KInSe2 in C2/c, No. 15, r2SCAN+rVV10 optimized structure by r2SCANh → calculated Eg (direct) 2.64 eV [observed: KInSe2 (C2/c): band gap 2.71 eV (film, UV/visible spectroscopy)]
hcp Ho by r2SCAN+D3 → isotropic shear modulus 31.3 GPa, isotropic Young's modulus 76.0 GPa, ν_iso 0.213, elastic modulus C11 89.1 GPa, elastic modulus C12 30.3 GPa, elastic modulus C13 16.9 GPa [observed: shear modulus 26.3 GPa (CRC handbook value), Young's modulus 67.08 GPa (A3 (hexagonal)), Poisson's ratio 0.234 (single crystal, Hill average of measured single-crystal constants), C11 76.5 GPa (295 K, measured values compiled by Hearmon), C12 24.8 GPa (hcp, single crystal, 300 K), C13 21 GPa (295 K, measured values compiled by Hearmon)]